Simulation summary

Sc2GaAlS6 (Cm)
functional: PET-MAD-S 1.6 (machine-learned potential)
formation energy from the elements: -1.54 eV/atom

NaCl-type HfC, substitutional germanium on the carbon site, 1/16 substitution
functional: GGA-PBEsol
DOS near EF (about ±0.4 eV): 0.154 states/eV per atom

ordered In0.4Ga0.6Sb (Imm2), (100)-oriented surface, 8.9 Å slab
functional: HSE06
electron affinity (EA): 3.73 eV

Mg2ZnHgSeTe3 (Pm)
functional: PBE+D3(BJ)
average electron effective mass: 0.08 m₀

MnFeNi2 (Pmmm), (110) surface, 4.2 Å film
functional: GGA-PBE
E_vac − EF: 4.50 eV

α-cristobalite SiO2 (P41212), B substituting for Si, 12.5% B
functional: PBE+D3
cell spin magnetic moment: 1 Bohr magnetons
largest atomic spin magnetic moment: 0.140 Bohr magnetons

ordered AlP0.75As0.25 (Cm)
functional: r²SCAN
a: 12.95 Å
b: 3.905 Å
c lattice constant: 6.763 Å
mass per unit volume: 2.720 g/cm3
average nearest-neighbor distance: 2.377 Å
conventional unit cell angle β: 100.0 °

γ-CuBr
functional: PBE0
calculated band gap Eg: 2.97 eV
measured: band gap 2.91 eV (zinc blende, 300 K)

MoP2 (C2/m)
functional: MACE-MPA-0 (machine-learned potential)
Hill shear modulus: 88.65 GPa
Young's modulus E in the Hill approximation: 225.9 GPa

3C-SiC (F-43m), substitutional indium on the silicon site, 1/27 substitution
functional: GGA-PBE
a: 4.407 Å
average of the 4 shortest interatomic distances from the doping site: 2.135 Å
relative change in volume per atom: 1.884 %

InAlN2 (P3m1), neutral N-on-Al antisite, 36-atom cell, from the pure elements
functional: GGA-PBEsol
defect formation energy: 7.46 eV

BaSrRu2O6 (barium strontium ruthenium oxide) (Imm2), neutral ruthenium monovacancy, 30-site supercell
functional: GGA-PBE
remark: doubtful
DOS near EF (about ±0.4 eV): 0.496 states/eV per atom
spin polarisation of the electronic states near the Fermi level: 16.85 %
cell spin magnetic moment: 9.403 Bohr magnetons
largest atomic spin magnetic moment: 1.048 Bohr magnetons

Sc2In3AlN6 (scandium indium aluminum nitride) (Pm), neutral nitrogen monovacancy (next to 1 Al, 3 In and 2 Sc), 24-atom cell, μi = μi(pure element)
functional: r²SCAN
defect formation energy: 3.06 eV

ordered Zr0.5Ti0.5C (P4/mmm), (110)-oriented surface, 4.5 Å slab
functional: LDA
remark: doubtful
DOS near EF (about ±0.2 eV): 0.100 states/eV per atom

Pb3S2Se (Immm), (001)-oriented surface, 12.7 Å slab
functional: HSE06
calculated band gap Eg: 1.50 eV

Fe-Co-Pt compound Fe7Co5Pt2 (Cmmm)
functional: optB88-vdW
calculated band gap Eg: 0.00 eV

SnMoS4 (P-6m2), Sc substituting for Sn, under -2% of biaxial strain in the (0001) plane, 1 in 4
functional: vdW-DF-cx
remark: doubtful: it includes the strain energy of another functional's geometry
substitution energy: -4.41 eV

Hf2CrN3 (hafnium chromium nitride) (P-3m1), substitutional zirconium on the hafnium site, 25% Zr doping
functional: rSCAN
DOS near EF (about ±0.4 eV): 0.292 states/eV per atom
spin polarisation of the electronic states near the Fermi level: -10.38 %
cell spin magnetic moment: 4.407 Bohr magnetons
largest atomic spin magnetic moment: 2.396 Bohr magnetons

LaFeSi (P4/nmm), neutral La vacancy, 24-atom cell
functional: GGA-PBEsol
DOS near EF (about ±0.4 eV): 0.911 states/eV per atom

GeSiO4 (Cmmm), N substituting for O (next to 2 Ge and 1 Si), 1 in 16
functional: r²SCAN
cell spin magnetic moment: 1 Bohr magnetons

AlBPN (Pmc2_1)
functional: GGA-PBEsol
mass per unit volume: 2.976 g/cm3
average nearest-neighbor distance: 1.775 Å
a: 3.227 Å
b: 5.726 Å
c lattice constant: 4.999 Å
average bond length from N to its 2 closest atoms: 1.605 Å

Ti2CN (R-3m), substitutional phosphorus on the carbon site, 1/7 substitution
functional: MACE-MPA-0 (machine-learned potential)
substitution energy: 1.00 eV

HfZrO4 (Pc)
functional: SevenNet-l3i5 (machine-learned potential)
formation energy from the elements: -3.42 eV/atom

CsRbPdBr3Cl3 (C2)
functional: PET-OMAD-S+D3(BJ) (machine-learned potential)
formation energy from the elements: -1.31 eV/atom

Th-Pd-Sn compound ThPdSn (F-43m), (110)-oriented surface, 7.1 Å slab
functional: GGA-PBEsol
surface energy: 1.48 J/m²

CoPdGeSi (P2_1), (100)-oriented surface, 14.1 Å slab
functional: GGA-PBE
DOS near EF (about ±0.2 eV): 0.529 states/eV per atom

Ni-Cu compound Ni2Cu3 (C2/m), (001)-oriented surface, 11.8 Å slab
functional: PET-OMat-S (machine-learned potential)
surface energy: 2.40 J/m²

layered Li2MnO3 (C2/m), neutral lithium monovacancy (site 3 of 3), 36-atom cell, μi = μi(pure element)
functional: r²SCAN
remark: doubtful: it includes the strain energy of another functional's geometry
defect formation energy: 5.01 eV

Mg4HfTiO8 (C2/m), neutral H interstitial, 28-atom cell, from the pure elements
functional: SevenNet-l3i5 (machine-learned potential)
defect formation energy: 1.07 eV

hexagonal GaP, (10-10)-oriented surface, 6.6 Å slab
functional: r²SCAN
average nearest-neighbor distance: 2.294 Å
film thickness t from the outermost nuclear positions: 4.857 Å
shortest interatomic distance: 2.254 Å

Ga3Te2Se (Cm), 2D sheet, layer count 2
functional: HSE06@PBE
calculated band gap Eg: 1.78 eV
measured: Ga3Te2Se (alloy, C2/m): band gap 1.78 eV (nanostructure, room-temperature photoluminescence)

PtNiGeSi (Pmn2_1), (100)-oriented surface, 7.1 Å slab
functional: GGA-PBE
E_vac − EF: 4.73 eV